wurtzite copper hydride, Hg substituting for Cu (Hg_Cu), 1/18 substitution | PBEsol | substitution energy 1.5 eV
PdIn (C2/m), (100) surface, 6.6 Å film | PET-OMAD-S (machine-learned potential) | surface energy 1.5 J/m²
MnK2I5Cl (I4mm) | HSE06 | largest spin moment on one atom 3.833 μB
AgIrMo5Ti (Pmm2), Au substituting for Ag (Au_Ag), 1/4 substitution | PBEsol | substitution energy -1.0 eV
VS2N3Br2 (P-1), neutral interstitial Xe (Xe_i), supercell size: 32 atoms | r²SCAN+D3(BJ) | calculated widest gap near the Fermi level 0.833 eV | calculated gap between filled and empty levels 0.833 eV
ordered Hf0.5Ti0.5Mn2 (F-43m), neutral Mn-on-Hf antisite (Mn_Hf), 24-atom cell, chemical potentials of the pure elements | PBEsol (remark: doubtful: two programs disagree under PBEsol) | formation energy 1.2 eV
Al3RuTa2 (P63/mmc) | PBEsol | elastic constant C33 319.5 GPa | elastic constant C44 119.1 GPa | Poisson's ratio (Hill average) 0.268 | longitudinal speed of sound in a polycrystal 5.765 km/s | transverse speed of sound in a polycrystal 3.243 km/s | elastic Debye temperature 434.6 K
Ni3Ge2 (R-3m), (0001) surface, 12.2 Å film | TASK | density of states within about 0.2 eV of the Fermi level 0.557 states/eV per atom
VCa6O8 (Fm-3m), Na substituting for Ca (Na_Ca), 1/12 substitution | r2SCAN (remark: doubtful: the average over energy may be far from the value at the Fermi level itself, and can even change the other way) | density of states within about 0.4 eV of the Fermi level 0.117 states/eV per atom
Ti2FePtSb2 (Fdd2), Si substituting for Sb, 1 in 8 | vdW-DF-C09 (remark: doubtful: it includes the strain energy of another functional's geometry) | substitution energy 0.0 eV
rhombohedral barium titanate (R3m), Mg substituting for Ti (Mg_Ti), 1/7 substitution | HSE06 | calculated widest gap near the Fermi level 3.427 eV | calculated gap between filled and empty levels 0.000 eV | net spin moment of the cell 2 μB | largest spin moment on one atom 0.142 μB; vs measured: undoped BaTiO3 (perovskite): band gap 3.4 eV (thermal gap (electron-hole ionisation enthalpy), extrapolated to 0 K)
Mn2YSi2 (I4/mmm) | HSE06 | density of states within about 0.4 eV of the Fermi level 0.364 states/eV per atom | spin polarisation near the Fermi level -8.00 % | largest spin moment on one atom 3.458 μB; vs measured: ordered moment 2.4 μB (for Mn, 80 K, neutron powder diffraction)